YSe2 (P4/nmm): theory against experiment

Lattice constant c. Calculations give 8.216 Å with PBEsol and 8.304 Å with r2SCAN. Experiment gives 8.267 Å (single crystal, single-crystal X-ray diffraction).

Lattice constant a. Calculations give 4.07 Å with r2SCAN and 4.016 Å with PBEsol. In the lab it is 4.014 Å (single crystal, single-crystal X-ray diffraction).